- Ti3MoCo2Si3 (Amm2), +1% biaxial strain in the (001) plane: GGA-PBEsol calculated E_g 0.00 eV
- monoclinic ordered In0.75Al0.25P (Cm): HSE06@PBE calculated E_g 1.87 eV [expt.: In0.75Al0.25P (alloy, P63mc): band gap = 2.05 eV (nanostructure, 300 K, cathodoluminescence)]
- tetragonal NaCu2VS4 (P-42m), -1.2% uniaxial strain along [110]: r2SCANh calculated E_g 1.80 eV
- cubic MnCo2Sn (Fm-3m): BLYP calculated E_g 0.00 eV
- rhombohedral Sb2Se2Te (R-3m), +2% uniaxial strain along [11-20]: HSE06+D3 calculated E_g 0.77 eV
- tetragonal NdCuIn3 (I4mm): LDA+U calculated E_g 0.00 eV
- HfSiO4 (I41/amd), +1% uniaxial strain along [001], other dimensions held: GLLB-SC calculated E_g 8.78 eV [expt.: unstrained HfSiO4 (amorphous): band gap = 6.0 eV]
- hexagonal YCl3 (yttrium chloride) (P6_3/m): HSE calculated E_g 5.40 eV
- tetragonal Ga2Se2Te (I4_1md): r²SCAN calculated E_g 2.10 eV
- tetragonal Li2BaSiO4 (lithium barium orthosilicate) (I-42m): GGA-PBEsol calculated E_g 4.66 eV
- spinel nickel germanate, at 7.5 GPa: TASK calculated E_g 2.23 eV
- orthorhombic ordered Ge0.6Sn0.4Se0.2Te0.8 (Imm2): r²SCAN (remark: doubtful: the gap is so narrow that the bands may be crossed or inverted) calculated E_g 0.12 eV
- tetragonal Ta2B (ditantalum boride) (I4/mcm), +1.5% uniaxial strain along [100]: r²SCAN calculated E_g 0.00 eV [expt.: unstrained Ta2B (C16 (Al2Cu type), I4/mcm): band gap = 0 eV (a metal, no gap)]
- V2CrMo (P4/mmm), on the lattice of V2CrMn: rSCAN calculated E_g 0.00 eV
- tetragonal ordered In0.25Sc0.25Al0.5N (I-4m2), on the lattice of YScAl2N4: M11 calculated E_g 8.04 eV
- tetragonal Cu2AuInTiSe4 (P-42m): GGA-PBEsol calculated E_g 0.93 eV